Calculated properties

Task: estimate the DFT (PBE) result for ordered Ga0.5Al0.5As (Pmn21) (remark: doubtful).
Answer: static dielectric constant 13.8

Q: What does PET-MAD-S 1.6+D3(BJ) (machine-learned potential) give for rutile-type magnesium fluoride?
A: The energy difference ΔE with respect to the Pa-3 phase is -49.67 meV atom⁻¹.

Q: What does DFT (PBEsol) give for ordered Mg0.5Zn0.5 (Pm-3m) (remark: without LO-TO splitting)?
A: The highest phonon wavenumber at q = 0 (without LO–TO splitting) is 215 cm⁻¹.

Q: What does PET-OMat-S (machine-learned potential) give for Ni4AgCuSn2 (P4/mmm) (+1% uniaxial strain along [100])?
A: The V/N is 14.0 A^3/atom.

Task: estimate the r²SCAN+rVV10 result for S3SeTiZr (P3m1) (remark: doubtful: so small a gap may close between the k-points).
Answer: calculated energy gap 0.04 eV

Q: What does DFT (r2SCAN) give for Ru3Si2Y (P6/mmm)?
A: The D(E) averaged from about 0.2 eV below to about 0.2 eV above EF is 0.859 states/eV per atom.

In the lab, unstrained Pd3P2S8 (P-3m1) shows a volume of 22.54 Å³/atom (diffraction).
Q: What does PET-OMat-S+D3(BJ) (machine-learned potential) give for palladium thiophosphate (P-3m1) (-0.5% equibiaxial strain in (0001))?
A: The V/N is 21.5 A^3/atom.

Q: What does vdW-DF2 give for OsPTi (P-62m) (-3% (10-10) biaxial strain, out-of-plane dimension fixed)?
A: The ΔE vs. the undeformed cell is 40.73 meV atom⁻¹ and the mean in-plane stress (negative in compression) is -15.77 GPa.

Q: What does SevenNet-0 (machine-learned potential) give for 211 MAX phase AlCNb2?
A: The V/N is 14.8 A^3/atom.

Experiment gives SrTiO3 (phase not stated) an electron mass of 5 m_e (1.4e+20 carriers per cm³, 0.3 to 4 K, density-of-states, all ellipsoids, n-type, electronic heat capacity).
Task: estimate the DFT (PBE) result for strontium titanium oxide (Pm-3m) (using the SrZrO3 cell parameters) (remark: doubtful).
Answer: conduction-band effective mass 0.69 m_e

Q: What does GW (G0W0@PBE) give for ordered Na0.25Li0.75H (Pmmm)?
A: The calculated lowest direct band-gap energy E_dir is 5.496 eV.

Task: estimate the DFT (r2SCAN) result for ErSi2 (P6/mmm).
Answer: maximum site-projected spin moment 2.727 μB

Task: estimate the HSE06@PBE result for CO8Si2Sn (P3m1) (at 4.5 GPa).
Answer: calculated energy gap 5.02 eV

In experiments on BN (hexagonal (layered), P63/mmc), the smallest direct gap is 6.42 eV (film, 300 K, photocurrent excitation spectroscopy).
Task: estimate the PBE0 result for h-boron nitride (+1.6% uniaxial deformation along [1-100]).
Answer: calculated lowest direct band-gap energy E_dir 5.528 eV

Q: What does HSE06@PBE give for ordered KCl0.5Br0.5 (R-3m) (+0.5% equibiaxial strain in (0001))?
A: The calculated energy gap is 5.71 eV.

Task: estimate the PET-OMat-S+D3(BJ) (machine-learned potential) result for SbScSe3 (Pnma).
Answer: bulk modulus B0 52 GPa